Formula; Symmetry; Case; expt.; Theory; Result
HfVSe4; P2/m; sheet, 2 layers; -; LDA; "DOS near EF (about ±0.2 eV) 0.509 states/eV per atom; electron spin polarization in an energy window around EF 73.69 %; highest spin magnetic moment among all atomic sites 1.154 μ_B"
alpha-germanium(II) sulfide; -; two-dimensional (2D) nanosheet, 2 ML; GeS (orthorhombic (GeS-type, Pnma)): ionisation energy 5.7 eV (photoemission); LDA; ionization energy 5.10 eV